Computed values

Sc2InN3 (space group C2/m) | M06-HF | calculated band gap: 7.63 eV
ordered Mo0.5W0.5Se1.75S0.25 (space group Cm, No. 8), uniaxial strain ε = -1.5% along [001] | LDA | calculated band gap: 0.85 eV
SrLa2AlO (space group P4/mmm, No. 123) | r2SCAN | resistivity times mean free path, ρλ (along c): 35.95 10⁻¹⁶ Ω m²
ordered Mg0.5Cd0.5Se0.5S0.5 (space group Pmm2, No. 25) | HSE06 (remark: without LO-TO splitting) | top optical phonon: 276 cm⁻¹
MgAg2GeS4 (space group I-4, No. 82) | r2SCAN | mean electronic relative permittivity: 5.714 | long-wavelength refractive index (mean over directions): 2.390
Ta5Mo (space group Cmmm, No. 65) | EAM (force field) | shear modulus (Hill average): 73.86 GPa | Young's modulus (Hill average): 197.5 GPa | Poisson's ratio (Hill average): 0.337 | longitudinal speed of sound in a polycrystal: 4.366 km/s | transverse speed of sound in a polycrystal: 2.164 km/s | elastic Debye temperature: 278.2 K
Cs3Sc2AlSb3H3 (space group R3, No. 146) | HSE06 | lowest optical phonon at the zone centre (negative if imaginary): 37.90 cm⁻¹
Ta3AlC (space group Cmcm, No. 63), in the Ta3GaC lattice | r²SCAN+SOC | density of states within about 0.2 eV of the Fermi level: 0.344 states/eV per atom
ordered Mg0.25Zn0.75Se0.5Te0.5 (space group P3m1, No. 156), ε_biax = -3.6% in the (0001) plane | r2SCAN | lowest optical phonon at the zone centre (negative if imaginary): 29.15 cm⁻¹
ordered KNa0.5Li0.5ZnS2 (space group C222, No. 21) | PET-OMAD-S (machine-learned potential) | lowest optical phonon at the zone centre (negative if imaginary): 67.35 cm⁻¹
CsCl-type LaTl (space group Pm-3m) | PBEsol | volume: 30.0 Å³ per atom [lab value: volume = 30.49 Å³/atom (diffraction)]
Sn2PbSi5 (space group P-42m, No. 111) | SevenNet-0 (machine-learned potential) | bulk modulus: 57 GPa
SrCaMgTe3 (space group C2/c, No. 15) | r²SCAN+SOC (remark: doubtful) | mean electron mass: 0.38 electron masses
HfCu2 (space group P6/mmm) | PBEsol | resistivity times mean free path, ρλ (in the basal plane): 14.49 10⁻¹⁶ Ω m² | resistivity times mean free path, ρλ (along c): 11.28 10⁻¹⁶ Ω m²
Rb2TeF4Br2 (space group I4/mmm, No. 139) | PBEsol (remark: without LO-TO splitting) | top optical phonon: 472 cm⁻¹
Sc2TiZn (space group P4/mmm) | r²SCAN+rVV10 (remark: doubtful: it includes the strain energy of another functional's geometry) | energy of formation: -0.14 eV per atom
Pb3ZnSe4 (space group I-42m, No. 121) | HSE06 | calculated band gap: 1.23 eV
Ba2AuInO4 (space group P4/mmm, No. 123) | rMGGAC | onset of strong absorption (10 per μm): 3.569 eV | reflectance at 589 nm: 14.56 % | refractive index at 589 nm: 2.234 | extinction coefficient at 589 nm: 0.000 | refractive index at 193 nm: 1.970 | extinction coefficient at 193 nm: 0.935
Ca3CdF4Cl4 (space group Pm) | HSE06+D3(BJ) | bulk modulus: 28 GPa
Cd3Se2Te (space group Imm2) | Stillinger-Weber (force field) | volume: 29.7 Å³ per atom
orthorhombic LaInO3, uniaxial strain ε = -0.75% along [100] | r²SCAN+D4 | calculated smallest direct gap: 3.510 eV
BeGaB (space group F-43m) | SevenNet-l3i5 (machine-learned potential) | shear modulus (Hill average): 29.04 GPa | Young's modulus (Hill average): 83.17 GPa | elastic constant C11: 318.9 GPa | elastic constant C12: 147.2 GPa | elastic constant C44: 11.12 GPa | Poisson's ratio (Hill average): 0.432
Ag2In2SeTe3 (space group C2) | PBEsol | bulk modulus: 46 GPa
In5Al2As4Bi3 (space group R3m, No. 160) | SevenNet-l3i5 (machine-learned potential) | elastic constant C44: 12.91 GPa | Poisson's ratio (Hill average): 0.350 | longitudinal speed of sound in a polycrystal: 3.233 km/s | transverse speed of sound in a polycrystal: 1.554 km/s | elastic Debye temperature: 163.3 K